First-principles data

According to r2SCAN meta-GGA, tetragonal HfZr3O8 (P-42m, #111) (remark: without LO-TO splitting) has a highest optical phonon frequency at Γ of 720 cm-1.
At the DFT (PBE) level, orthorhombic Ba2Ge (Pnma, #62) shows a unit cell dimension a of 8.572 Å, a lattice constant b of 5.463 Å, a unit cell dimension c of 10.21 Å, a D_calc of 4.822 g cm⁻³, an average distance from each atom to its closest neighbor of 3.364 Å and a shortest Ba–neighbor distance in the first coordination shell of 3.348 Å. Experimentally, it has a = 8.38, b = 5.48, c = 10.04 Å (diffraction, on the paper's own axes).